{"formula": "Sc4CoZn3", "sg": "P4/mmm", "xc": "r2SCAN", "mean Bader basin volume (Sc) [Å³]": 11.9, "mean Bader basin volume (Co) [Å³]": 22.4, "mean Bader basin volume (Zn) [Å³]": 24.0}
{"formula": "Ag3NpS4", "sg": "P2/c", "xc": "r2SCAN", "states at Fermi level with spin-orbit coupling [per eV per atom]": 0.46}
{"formula": "AgAl5Te8", "sg": "C2", "xc": "r²SCAN+rVV10", "elastic constant (C44) [GPa]": 26.6, "elastic constant (C55) [GPa]": 12.9, "elastic constant (C66) [GPa]": 27.7, "elastic constant (C15) [GPa]": 0.4, "elastic constant (C25) [GPa]": 0.2, "elastic constant (C35) [GPa]": -0.1}
{"formula": "CaMnGeO4", "sg": "Pnma", "xc": "r²SCAN+U", "gap slope with pressure [meV/GPa]": -6.0, "calculated gap slope with log volume [eV]": 0.61, "calculated least direct gap slope with log volume [eV]": 0.68, "log moment slope with log volume": 0.05, "hydrostatic bulk modulus [GPa]": 102}
{"formula": "CuAuSb", "sg": "F-43m", "xc": "r2SCAN", "states at the Fermi level per eV per atom of its element (Cu 3d)": 0.12, "states at the Fermi level per eV per atom of its element (Au 5d)": 0.12, "states at the Fermi level per eV per atom of its element (Sb 5s)": 0.038, "states at the Fermi level per eV per atom of its element (Sb 5p)": 0.57}
{"formula": "BaCoO2", "sg": "P3_121", "xc": "r²SCAN+U", "largest spin moment within a sphere [μB]": 2.38}
{"formula": "Ca2CuAu7", "sg": "P-4m2", "xc": "r2SCAN", "volume [Å³ per atom]": 20.5}
{"formula": "Cs3BiV2O8", "sg": "P-3m1", "xc": "r2SCAN", "volume [Å³ per atom]": 19.6}
{"formula": "Pa2NiC2", "sg": "I4/mmm", "xc": "r2SCAN", "reflectance (450 nm) [%]": 49, "reflectance (550 nm) [%]": 49, "reflectance (633 nm) [%]": 46, "reflectance (650 nm) [%]": 45}
{"formula": "NaFeCmWO6", "sg": "P2_1", "xc": "r²SCAN+U shifted to the HSE06 gap", "refractive index at long wavelengths": 2.24, "electronic permittivity": 5.03, "refractive index at 589 nm": 2.39, "birefringence at long wavelengths": 0.045, "birefringence at 589 nm": 0.080, "onset of direct absorption at 1 per μm [eV]": 2.50}
{"formula": "Zr4Co4Ge7", "sg": "I4/mmm", "xc": "r2SCAN", "log moment slope with log volume": 5.55, "hydrostatic bulk modulus [GPa]": 157}
{"formula": "CdSb", "sg": "Pbca", "xc": "r²SCAN+rVV10", "volume [Å³ per atom]": 28.8, "measured": "volume = 28.46 Å³/atom (diffraction)"}
{"formula": "FeInVF6", "sg": "C2", "xc": "r²SCAN+U", "field gradient Vzz (V) [×10²¹ V/m²]": -7.57, "field gradient's asymmetry (V)": 0.02, "quadrupole coupling size (V) [MHz]": 9.52, "highest NQR line (V) [MHz]": 2.04}
{"formula": "Ca2Rh4InGe3", "sg": "P-4m2", "xc": "r2SCAN", "plasma frequency [eV]": 3.85, "rms Fermi velocity [×10⁵ m/s]": 4.96, "resistivity times mean free path [×10⁻¹⁶ Ω m²]": 17.8, "lowest plasma frequency [eV]": 3.27, "highest plasma frequency [eV]": 4.11, "resistivity times mean free path along best axis [×10⁻¹⁶ Ω m²]": 15.1}
{"formula": "Sc6As2Se3S", "sg": "C2/m", "xc": "r2SCAN", "permittivity at 633 nm (ε1)": 2.1, "permittivity at 633 nm (ε2)": 4.1}
{"formula": "Mn2FeCo2IrAl2", "sg": "P-4m2", "xc": "r2SCAN", "reflectance (450 nm) [%]": 49, "reflectance (550 nm) [%]": 49, "reflectance (633 nm) [%]": 52, "reflectance (650 nm) [%]": 52}